Simulation summary

| compound | space group | system | theory | remark | result | expt. |
|---|---|---|---|---|---|---|
| 1T-HfS2 | P-3m1 | +1% uniaxial strain along [0001] | rev-vdW-DF2 | - | computed E_g (direct) 1.815 eV | - |
| hexagonal close-packed Ar | - | - | HSE06+D3 | - | computed E_g (direct) 10.20 eV; G_Hill 1.27 GPa; modulus of elasticity (Hill average) 3.27 GPa; elastic modulus C11 4.45 GPa; elastic modulus C12 1.87 GPa; elastic modulus C13 1.37 GPa | Ar (solid, Fm-3m): band gap 14.16 eV, shear modulus 1 GPa (76.8 K, Hill average of single-crystal elastic constants), Young's modulus 2.6 GPa (76.8 K, Hill average of single-crystal elastic constants) |
| HRhS2 | Pmn21 | +0.8% biaxial strain in the (010) plane | sX-LDA | - | computed E_g (direct) 1.549 eV | - |
| Cu4Al2InBS8 | #5 | +1% biaxial strain in the (001) plane, other dimensions held | LDA+U | - | computed E_g (direct) 1.830 eV | - |
| C6H7NO3 | #11 | at 3 GPa | HSE06+D3(BJ) | - | computed E_g (direct) 4.195 eV | - |
| Ga2TeS | #160 | - | HSE06+D3 | - | computed E_g (direct) 1.451 eV | - |
| Ga2B2P3Sb | #160 | - | r2SCAN | - | computed E_g (direct) 0.760 eV | - |
| Bi3SbSe2Te4 | #6 | +2% biaxial strain in the (010) plane, other dimensions held | r²SCAN50 | - | computed E_g (direct) 2.373 eV | - |
| thallium lithium mercury telluride (TlLiHgTe2) | #119 | - | AM05 | - | computed E_g (direct) 1.122 eV | - |
| CsKTeSe | P3m1 | - | HSE06 | - | computed E_g (direct) 1.808 eV; reciprocal of the direction-averaged inverse hole effective mass 1.859 m_0 | - |
| PbFBr | #12 | - | HSE06 | - | computed E_g (direct) 4.267 eV | - |
| wurtzite-stannite Cu2HgGeS4 | - | +2.25% biaxial strain in the (010) plane, other dimensions held | r2SCAN | - | computed E_g (direct) 0.209 eV | unstrained Cu2HgGeS4 (high-temperature orthorhombic, Pmn21): band gap 1.6 eV |
| HfS3 | P21/m | +3% uniaxial strain along [100] | HSE06+D3 | - | computed E_g (direct) 1.941 eV; reciprocal of the direction-averaged inverse hole effective mass 0.682 m_0; strain energy per atom 5.398 meV atom⁻¹; axial stress under uniaxial loading (tensile positive) 2.791 GPa | HfS3 (monoclinic ZrSe3-type, P21/m): smallest direct gap 2.3 eV (nanostructure, UV-vis-NIR absorption) |
| C8H10Se4 | #4 | - | r²SCAN+D3(BJ)-ATM | - | computed E_g (direct) 1.697 eV | - |
| cadmium gold fluoride (CdAuF5) | #2 | -2.25% biaxial strain in the (001) plane, other dimensions held | CAM-B3LYP | - | computed E_g (direct) 7.839 eV | - |
| Hg2Zn3Se4Te | #44 | - | PBEsol | doubtful: the gap is so narrow that the bands may be crossed or inverted | computed E_g (direct) 0.052 eV | - |
| cubic antiperovskite Ca3GeO | #221 | at 1 GPa | r²SCAN-L | - | computed E_g (direct) 0.207 eV | Ca3GeO (Imma): optical gap 0.8 eV (from a Tauc plot for a direct gap, at room temperature, by diffuse reflectance, on a pressed powder) |
| double perovskite Sr2AlNbO6 | - | +3.6% uniaxial strain along [111] | HSE06 | - | computed E_g (direct) 4.451 eV; strain energy per atom 14.18 meV atom⁻¹; axial stress under uniaxial loading (tensile positive) 10.63 GPa | - |
| K2LiAg3V2O8 | #81 | +2% biaxial strain in the (001) plane | GW (G0W0 from r²SCAN) | - | computed E_g (direct) 3.345 eV | - |
| Mg3Sn4GeO8 | #6 | - | TASK | - | computed E_g (direct) 1.492 eV | - |
| calcium aluminum telluride (Ca2Al2Te5) | #164 | - | MN12-SX | - | computed E_g (direct) 1.388 eV; reciprocal of the direction-averaged inverse hole effective mass 0.565 m_0 | - |
| Li2V2Se3S | #156 | on the lattice of Li2Nb2Se3S | HSE06 | - | computed E_g (direct) 0.234 eV | - |
| tungsten molybdenum sulfide (W3MoS8) | #44 | -2% biaxial strain in the (010) plane | r²SCAN+D3(BJ) | - | computed E_g (direct) 1.632 eV | Mo0.25W0.75S2 (alloy, P63/mmc): band gap 2.27 eV (1 layer, 300 K, scanning tunnelling spectroscopy) |
| LuScGe2O7 | #5 | - | PBEsol | - | computed E_g (direct) 3.978 eV | - |